{"compound": "beta-cristobalite SiO2", "space_group": "I-42d, tetragonal", "system": "biaxially strained by +1.2% in the (100) plane", "measured": "unstrained SiO2 (P42/mnm): optical gap 8.75 eV (single crystal, 290 K, optical absorption threshold)", "method": "hybrid DFT (HSE06)", "calculated smallest valence-to-conduction band gap at the same k-point [eV]": 7.449, "strain energy Es [meV per atom]": 1.052, "mean in-plane stress σ∥ (positive = tensile) [GPa]": 1.313}
{"compound": "C10H6S2", "space_group": "P-1, triclinic", "system": "P = 1 GPa", "method": "DFT (LDA)", "calculated smallest valence-to-conduction band gap at the same k-point [eV]": 2.209}
{"compound": "CsMg4SbAs2", "space_group": "P4/mmm", "system": "+1% biaxial strain in the (100) plane", "method": "TASK", "calculated smallest valence-to-conduction band gap at the same k-point [eV]": 2.192}
{"compound": "Al2 In2 S1 Te3", "space_group": "P3m1, trigonal", "method": "HSE06+D3(BJ)", "calculated smallest valence-to-conduction band gap at the same k-point [eV]": 1.187}